First-principles data

With r2SCAN+rVV10, we obtain for BaAg2SiS4 (space group I-42m) a volume of 22.6 Å³/atom.
Calculations on Ba2RuTaO6 (space group Fm-3m) with r²SCAN yield a volume of 13.3 Å³/atom.
Calculations on Sc(C2N3)(CN2) (space group Pmma) with r2SCAN+rVV10 yield a volume of 16.7 Å³/atom.
Calculations on Sn5Nb2O6 (space group P-1) (non-spin-polarized) with r2SCAN+rVV10 yield a volume of 19.1 Å³/atom.
Calculations on Cs3Bi2Cu3S6 (space group P21/c) with r2SCANh yield a volume of 27.3 Å³/atom.
Calculations on TiCrAs (space group Pnma) with r²SCAN yield a volume of 14.9 Å³/atom.
Calculations on Ti2NiBe (space group Pmmn) with r²SCAN yield a volume of 13.1 Å³/atom.
With r²SCAN, we obtain for Th2Fe2In (space group Immm) a volume of 22.6 Å³/atom.
Calculations on Ca2Al5F19 (space group P2_1/m) with r²SCAN yield a volume of 11.6 Å³/atom.
Calculations on Mn2VTe5 (space group P1) with r2SCAN+rVV10 yield a volume of 25.6 Å³/atom.
Calculations on Ag2ZnRuO4 (space group Pmma) with r²SCAN yield a volume of 12.8 Å³/atom.
Calculations on AuZn2Bi (space group P4/mmm) with r2SCAN+rVV10 yield a volume of 19.8 Å³/atom.
Calculations on LaTaReO6 (space group P-4n2) with r²SCAN yield a volume of 13.4 Å³/atom.
Calculations on HoB3O6 (space group R-3) with r2SCAN+rVV10 yield a volume of 10.9 Å³/atom.
With r²SCAN, we obtain for Cu2TaAl (space group Cm) a volume of 13.8 Å³/atom.
With r2SCAN+rVV10, we obtain for MnCuZnP2 (space group P2/m) a volume of 15.3 Å³/atom.
Calculations on Ge2MoS7 (space group C2/m) with r2SCAN+rVV10 yield a volume of 22.2 Å³/atom.
Calculations on AlMo4N8 (space group P-1) (non-spin-polarized) with r²SCAN yield a volume of 20.3 Å³/atom.
In experiments on MgSc2S4 (Fd-3m), the volume is 21.43 Å³/atom (diffraction). With r²SCAN, we obtain for MgSc2S4 (space group C2/m) a volume of 19.2 Å³/atom.
Calculations on ZnScInSe4 (space group I4/mcm) with r2SCAN+rVV10 yield a volume of 23.5 Å³/atom.
With r²SCAN, we obtain for Ti4O3N2 (space group Pmmn) a volume of 10.1 Å³/atom.
With r²SCAN, we obtain for Cu4Co5Se8 (space group P4/mmm) a volume of 17.8 Å³/atom.
With r²SCAN, we obtain for Sc3O4 (space group P-3) a volume of 12.3 Å³/atom.
With r2SCAN+U, we obtain for MnAlBO5 (space group P4/nmm) a volume of 10.3 Å³/atom.